Computed values

InAs (ε = −1%)
functional: VASP (mBJ)
radiative recombination coefficient B: 0.287 10⁻¹⁰ cm³/s
log10 of the direct hole Auger coefficient Cp: -27.54 cm⁶/s
valley offset ΔE from Γ to the lower of X and L: 0.992 eV

hexagonal Al5 C5 Y2 (space group P-6m2, No. 187)
functional: PBEsol
atomic volume: 13.2 Å3/atom

GaAs grown at 1000 °C (anion share 0) with Cd at a doping level of 10^20.45 cm⁻³
functional: VASP (PBEsol with hybrid band edges)
log10 hole carrier concentration (cm-3): 19.80
thermal ionisation energy of the acceptor: 0.0272 eV
supersaturation expressed as a chemical potential difference: 0.684 eV

rhombohedral Sn4 Sr3 Te7 (space group R3, No. 146)
functional: HSE06
calculated direct gap Eg^dir: 1.62 eV

La3CuBeS6 (space group P63), (10-10) surface
functional: r2SCAN
surface energy γ: 0.57 J/m2

orthorhombic Mo5 P4 S1 (space group Amm2, No. 38)
functional: r2SCAN
heat of formation: -0.65 eV atom⁻¹

MoSe2: monolayer MoSe2 with 3 O and 1 H added, and 1 Se removed, structure 31750a
functional: our DFT code (PBEsol)
ΔE vs. initial structure: 0.09 eV

cubic Laves phase LaPt2
functional: r2SCAN
atomic volume: 19.9 Å3/atom
measured: volume = 19.58 Å³/atom (diffraction)

TiN electrode on 1.8-nm-thick HfO2 and 0.7-nm-thick SiO2 with 1 Al and 2 Zr atoms in the capping plane plus 3 oxygen-plane and 4 contact-plane vacancies
functional: PBEsol
work of separation (WoS): 9.54 J/m2

RhTeCl (space group Pmmn)
functional: r2SCAN+rVV10
heat of formation: -0.65 eV atom⁻¹

tetragonal As2 Co2 Ti1 V1 (space group P-4m2, No. 115)
functional: r2SCAN
atomic volume: 14.2 Å3/atom

IrPtSi (space group Pnma), (111) surface
functional: r2SCAN
surface energy γ: 1.85 J/m2